Computed values

1. CsLiTeBrCl5 [P1]: HSE06 hybrid DFT theoretical band gap Eg 3.73 eV
2. TiNb2CN2 [P-3m1]: OFR2 theoretical band gap Eg 0.00 eV
3. Mg2Zn3SSe4 [R3m], +1.6% biaxial strain in the (10-10) plane: r2SCAN meta-GGA theoretical band gap Eg 2.00 eV
4. BaCa₂Se₂S [Imm2]: PBEsol+D3(BJ) theoretical band gap Eg 1.93 eV
5. TiVGe [P4/nmm], +2.4% shear, axes [001] and [110]: optB88-vdW theoretical band gap Eg 0.00 eV
6. Bi₂Se₂Te [C2/m]: r2SCAN0+SOC theoretical band gap Eg 0.90 eV [experiment: Bi2Se2Te (alloy, R-3m): band gap 0.25 eV (ARPES at 10-80 K)]
7. MgVGe [P4/nmm], at 4 GPa: HSEsol theoretical band gap Eg 0.00 eV
8. stannite Cu2CdSiTe4 [I-42m]: HSE06 hybrid DFT theoretical band gap Eg 1.32 eV
9. In₂AlAs₂Bi [Imm2], keeping the In₂AlAs₂Sb lattice: r2SCAN meta-GGA theoretical band gap Eg 0.00 eV
10. Sr5Se4Te [I4/m]: HSE06 hybrid DFT theoretical band gap Eg 2.92 eV
11. CdZn₇Se₂Te₆ [Pmm2], (010)-plane biaxial strain: -1.6%: HSE06 hybrid DFT theoretical band gap Eg 1.89 eV
12. LiCaCoH₆ [F4̄3m], biaxially strained by +2% in the (110) plane, cell otherwise fixed: PBE0 theoretical band gap Eg 5.22 eV
13. ordered NiSn₁.₂₅Ge₀.₇₅ [P4̄3m], uniaxial strain ∥ [001]: +2.4%: GGA-PBEsol theoretical band gap Eg 0.00 eV
14. Hf2Mo2CN2 [Imm2]: r2SCAN+SOC theoretical band gap Eg 0.00 eV
15. Ba4As2BrI [R-3m]: AM05 theoretical band gap Eg 1.25 eV
16. half-Heusler LiAlGe, keeping the LiAlSi lattice: revTPSS theoretical band gap Eg 0.00 eV
17. ScPtNi2 [P4/mmm], at 10 GPa: HSE12 theoretical band gap Eg 0.00 eV
18. CdSiN₂ [I4̄2d]: HSE06 hybrid DFT theoretical band gap Eg 3.04 eV
19. Hf2Zr2O [P-3m1]: HSEsol theoretical band gap Eg 0.00 eV
20. Al₂InP₃ [P6₃22]: GGA-PBEsol theoretical band gap Eg 0.00 eV
21. NbNi₂Al₃ [P4/mmm]: MS2 theoretical band gap Eg 0.00 eV
22. KBiTe2 [R-3m]: HSE06 hybrid DFT theoretical band gap Eg 1.61 eV
23. Au2Ga2SSe3 [C2]: GGA-PBEsol (remark: doubtful) theoretical band gap Eg 0.41 eV
24. W₃As₄ [I4/mmm]: WC theoretical band gap Eg 0.00 eV
25. SnGe₃Se₃Te [Pm], (001)-plane biaxial strain: -1.6%: HSE06 hybrid DFT theoretical band gap Eg 0.72 eV
26. TiNbGa₆ [P4/mmm], keeping the TiNbAl₆ lattice: HSE06 hybrid DFT theoretical band gap Eg 0.00 eV
27. In2SbP [P-4m2]: mBJ theoretical band gap Eg 0.44 eV
28. CsNO₃ [Pmmn]: DD-RSH-CAM theoretical band gap Eg 8.97 eV
29. MgIn₂ZrN₄ [I4̄2m]: PBE0 theoretical band gap Eg 3.14 eV
30. Tl₂Te [C2/m], keeping the In₂Te lattice: HLE17 theoretical band gap Eg 0.00 eV
31. MgZn₂O₃ [I4̄m2], (001)-plane biaxial strain: +1%: r2SCAN meta-GGA theoretical band gap Eg 1.97 eV [experiment: MgZn2O3 (alloy, P63mc): band gap 3.99 eV (film, optical transmission)]
32. InGaAl₂N₄ [P4̄2m], biaxially strained by +2% in the (001) plane, cell otherwise fixed: DSH theoretical band gap Eg 3.22 eV